Crystal, Space group, Case, Theory, Remark, Result, experiment
A15 Nb3Au, -, "-3% [111] uniaxial strain, lateral dimensions fixed", r2SCAN meta-GGA, "doubtful: the average over energy may be far from the value at the Fermi level itself, and can even change the other way", D(E) averaged from about 0.2 eV below to about 0.2 eV above EF 1.327 states/eV per atom, -
FePd3, P4/mmm, -, r2SCAN meta-GGA, not the ground state, D(E) averaged from about 0.2 eV below to about 0.2 eV above EF 0.660 states/eV per atom; average vF 5.317 10⁵ m/s; spin polarisation in the vicinity of the Fermi level -51.21 %; largest single-site spin moment (m_max) 3.319 μB, "FePd3 (Pm-3m): ordered moment = 3 μB (for Fe, a preliminary value, reduced to 0 K, by neutron diffraction, on an ordered as-cast sample)"
cubic Ag2Pb, No. 225, -, SCAN, doubtful, D(E) averaged from about 0.2 eV below to about 0.2 eV above EF 0.389 states/eV per atom, -
cubic Hf4CN3, No. 221, "(001) biaxial strain, ε = -1%", r²SCAN+rVV10, -, D(E) averaged from about 0.2 eV below to about 0.2 eV above EF 0.253 states/eV per atom, -
trigonal In3NPAs, No. 156, -, DFT (PBEsol), -, D(E) averaged from about 0.2 eV below to about 0.2 eV above EF 0.118 states/eV per atom; Voigt–Reuss–Hill shear modulus 26.52 GPa; Young's modulus E in the Hill approximation 70.82 GPa; single-crystal elastic constant C11 106.0 GPa; single-crystal elastic constant C12 51.58 GPa; single-crystal elastic constant C13 47.89 GPa, -
trigonal Sn2CdSeTe2, No. 156, in the Sn2GeSeTe2 lattice, rSCAN, doubtful, D(E) averaged from about 0.2 eV below to about 0.2 eV above EF 0.051 states/eV per atom, -
cubic PbGe, No. 216, in the SnGe lattice, DFT-LDA, -, D(E) averaged from about 0.2 eV below to about 0.2 eV above EF 0.085 states/eV per atom, -
W3Pt2Si4, C2/m, -, DFT-LDA, -, D(E) averaged from about 0.2 eV below to about 0.2 eV above EF 0.508 states/eV per atom, -
TaWSe4, P-6m2, -, r²SCAN+rVV10, -, D(E) averaged from about 0.2 eV below to about 0.2 eV above EF 0.411 states/eV per atom, -
tetragonal LaScPb, No. 139, -, LDA+SOC, -, D(E) averaged from about 0.2 eV below to about 0.2 eV above EF 1.598 states/eV per atom, -
rhombohedral NiPt, No. 166, -, DFT-LDA, -, D(E) averaged from about 0.2 eV below to about 0.2 eV above EF 1.659 states/eV per atom; spin polarisation in the vicinity of the Fermi level -61.62 %; largest single-site spin moment (m_max) 0.764 μB, "Ni0.5Pt0.5 (alloy, Fm-3m): ordered moment = 0.28 μB (for Ni, magnetic diffuse neutron scattering)"
tetragonal TiMo2, No. 139, -, PW91, -, D(E) averaged from about 0.2 eV below to about 0.2 eV above EF 0.795 states/eV per atom, -
monoclinic NiAl5, No. 12, -, DFT (PBEsol), -, D(E) averaged from about 0.2 eV below to about 0.2 eV above EF 0.384 states/eV per atom, -
monoclinic HfZrTi2N4, No. 8, +3% strain applied along the [010] axis, DFT (PBE), -, D(E) averaged from about 0.2 eV below to about 0.2 eV above EF 0.409 states/eV per atom, -
rhombohedral RuNiGe4, No. 166, "(11-20) biaxial strain, ε = +1%", r2SCAN meta-GGA, -, D(E) averaged from about 0.2 eV below to about 0.2 eV above EF 0.436 states/eV per atom, -
rhombohedral In2Ga3N3As2, No. 160, -, rev-vdW-DF2, -, D(E) averaged from about 0.2 eV below to about 0.2 eV above EF 0.192 states/eV per atom, -